Calculated properties

Calculations on MnFePdNi5 (space group P4/mmm) (under biaxial strain of +0.8% in the (100) plane) with MACE-MPA-0 (machine-learned potential) yield a volume of 12 Å³ per atom. With r2SCAN meta-GGA, we obtain for kappa-Co3AlC a volume of 10 Å³ per atom. Calculations on ZrC (space group P63/mmc) (at 10 gigapascals) with GGA-PBE yield a volume of 12 Å³ per atom. In experiments on ZrC (Fm-3m) at ambient pressure, the volume is 12.98 Å³/atom (298 K, diffraction). With PET-OMat-S+D3(BJ) (machine-learned potential), we obtain for In2SSe2 (space group P-3m1) (under biaxial strain of +1% in the (0001) plane) a volume of 25 Å³ per atom.